Calculated properties

Task: estimate the r2SCAN result for Ca2Pt4AgGa3 (No. 115).
Answer: density of states within about 0.4 eV of the Fermi level 0.344 states/eV per atom

Task: estimate the PBEsol+U result for Nd2Fe2O3Se2 (No. 139).
Answer: density of states within about 0.2 eV of the Fermi level 1.045 states/eV per atom, spin polarisation near the Fermi level 60.48 % and largest spin moment on one atom 3.784 μB

Q: What does r2SCAN give for neutral Zr_Au in ZrAuInSn (No. 47) (32-atom host supercell, chemical potentials taken from the elemental phases)?
A: The formation energy is 0.48 eV.

Task: estimate the HSE06 result for YbPb (P4/mmm) (remark: doubtful).
Answer: density of states within about 0.2 eV of the Fermi level 0.322 states/eV per atom and mean Fermi velocity 10.78 10⁵ m/s

Task: estimate the LDA result for neutral Vac_As (next to 3 Ni) in Sr2NiCuAs2 (No. 187) (24-atom host supercell, chemical potentials taken from the elemental phases) (remark: doubtful: it includes the strain energy of another functional's geometry).
Answer: formation energy 4.45 eV

Q: What does r2SCAN give for Ni7GaAs2(100) (No. 139) (7.2 Å thick layer) (remark: doubtful: the cells may differ in a second way, such as a distortion that only some of them made, so their differences needn't come from the stated change)?
A: The work function is 4.68 eV.

Task: estimate the r2SCAN result for ZrV2 (No. 194).
Answer: density of states within about 0.4 eV of the Fermi level 1.651 states/eV per atom

Task: estimate the r2SCAN+D3(BJ) result for a neutral N interstitial in ScHf3Te8 (C2/m) (24-atom cell, from the pure elements) (remark: doubtful).
Answer: formation energy 0.56 eV

Task: estimate the r2SCAN result for Be2Zr(10-11) (No. 191) (9.2 Å thick layer).
Answer: mean distance to the nearest neighbour 2.328 Å, distance between the film's outermost nuclei 7.101 Å and shortest distance between two atoms 2.164 Å

Q: What does TM give for a (11-20) slab of SrCuAs (about 8 Å thick, orientation given in the ordered crystal's axes, with bismuth in place of the outermost arsenic)?
A: The work function is 3.31 eV.

Q: What does HSE06 give for LaPt6Ge3Si (No. 187)?
A: The density of states within about 0.4 eV of the Fermi level is 0.293 states/eV per atom.

Q: What does MACE-MPA-0 (machine-learned potential) give for MoNi2Si2 (No. 127)?
A: The elastic constant C44 is 73.28 GPa, the Poisson's ratio (Hill average) is 0.342, the longitudinal speed of sound in a polycrystal is 7.212 km/s, the transverse speed of sound in a polycrystal is 3.532 km/s and the elastic Debye temperature is 515.3 K.

Task: estimate the r2SCAN result for Cr5Co(100) (No. 65) (5.9 Å thick layer) (remark: doubtful).
Answer: density of states within about 0.2 eV of the Fermi level 0.811 states/eV per atom, spin polarisation near the Fermi level 15.72 % and largest spin moment on one atom 2.825 μB

Task: estimate the v2-sregTM result for Mg3Hf2TaN6 (No. 12).
Answer: density of states within about 0.4 eV of the Fermi level 0.166 states/eV per atom

Q: What does r2SCAN+rVV10 give for a neutral F vacancy (next to 2 Li and 2 Mn) in Li2MnF5 (C2/c) (32-atom cell) (remark: doubtful)?
A: The net spin moment of the cell is 0.386 μB and the largest spin moment on one atom is 3.966 μB.

Q: What does v2-sregTM give for S_P (site 2 of 2) in Al6P2As3Sb (No. 6) (on 1 of 8 sublattice sites)?
A: The calculated widest gap near the Fermi level is 0.769 eV and the calculated gap between filled and empty levels is 0.000 eV.

Task: estimate the rev-vdW-DF2 result for 3R-molybdenum(IV) telluride.
Answer: volume 25.5 Å³/atom
As measured, MoTe2 (P63/mmc) has a volume of 24.96 Å³/atom (diffraction).

Q: What does r2SCAN give for Ni substituting for Fe in D019 Fe3Ga (P63/mmc) (1 in 18)?
A: The density of states within about 0.4 eV of the Fermi level is 0.592 states/eV per atom, the spin polarisation near the Fermi level is -41.94 %, the net spin moment of the cell is 43.04 μB and the largest spin moment on one atom is 2.722 μB.

Q: What does r2SCAN+SOC give for Ag_Au in Au2Cu (No. 139) (on 1 of 18 sublattice sites)?
A: The density of states within about 0.4 eV of the Fermi level is 0.276 states/eV per atom.

Task: estimate the r2SCAN result for Zn_Pd (next to 2 Ga, 2 In and 7 Pd) in Pd8InGa2 (No. 71) (on 1 of 24 sublattice sites).
Answer: lattice constant a 4.077 Å, lattice constant b 6.928 Å, lattice constant c 12.05 Å, mean distance from the doped site to its 11 nearest neighbours 2.759 Å and change in volume per atom -0.354 %

Task: estimate the HSE06 result for a neutral O interstitial in CsRu2As2 (I4/mmm) (25-atom cell).
Answer: density of states within about 0.4 eV of the Fermi level 0.463 states/eV per atom

Task: estimate the r2SCAN result for La5CoSn (No. 123).
Answer: lattice constant a 4.997 Å and lattice constant c 8.285 Å

Q: What does PBEsol give for neutral Vac_Cu (site 2 of 2) in PtCuAl (No. 164) (36-atom host supercell, chemical potentials taken from the elemental phases) (remark: doubtful)?
A: The formation energy is 0.11 eV.

Task: estimate the HSE06 result for Pt7Ni2(11-20) (No. 162) (7.1 Å thick layer).
Answer: calculated band gap 0.00 eV

Task: estimate the HSEsol result for Zr_La in LaSc3O6 (No. 146) (on 1 of 4 sublattice sites).
Answer: calculated widest gap near the Fermi level 4.394 eV, calculated gap between filled and empty levels 1.383 eV, net spin moment of the cell 1 μB and largest spin moment on one atom 0.333 μB

Task: estimate the r2SCAN result for neutral Ir_i in Ba2Ir3O8 (No. 12) (26 atoms/cell).
Answer: largest shift of a host atom 0.514 Å

Task: estimate the PBEsol result for SrHfIr2Al(100) (No. 119) (4.2 Å thick layer).
Answer: surface energy 1.45 J/m2

Task: estimate the RS-DDH result for ordered Mg0.25Zn0.75S (No. 25).
Answer: calculated widest gap near the Fermi level 3.781 eV and calculated gap between filled and empty levels 3.781 eV
Measurements on Mg0.25Zn0.75S (alloy, P63mc) find a band gap of 3.95 eV (film, 300 K, optical transmission).

Q: What does SevenNet-l3i5 (machine-learned potential) give for HfCoSi(100) (No. 129) (11.1 Å thick layer)?
A: The surface energy is 2.09 J/m2.

Task: estimate the r2SCAN result for Cr2TeO6 (P42/mnm).
Answer: magnetic moment 0.67 μB/atom

Q: What does WC give for Al3As2Sb (No. 186) (remark: doubtful: it includes the strain energy of another functional's geometry)?
A: The formation energy is -0.31 eV/atom.

Q: What does PBEsol give for a neutral Ni vacancy (site 3 of 3) in MoNi7 (P-6m2) (24-atom cell)?
A: The density of states within about 0.4 eV of the Fermi level is 1.455 states/eV per atom.